DFT results

According to CHGNet 0.3.0 (machine-learned potential), tetragonal strontium carbide [I4/mmm] (-2% uniaxial strain along [110]) has a volume of 19.1 Å³ per atom. Experimentally, unstrained SrC2 (I4/mmm) has a volume of 19.09 Å³/atom (diffraction).
According to revTPSS, ordered InP₀.₅Sb₀.₅ [P4̄m2] has a volume of 30.3 Å³ per atom.
According to PET-OMAD-S (machine-learned potential), LuTi3N4 [Pm-3m] has a volume of 10.1 Å³ per atom.
According to PET-OMat-S (machine-learned potential), WGeSi [Fdd2] has a volume of 14.5 Å³ per atom.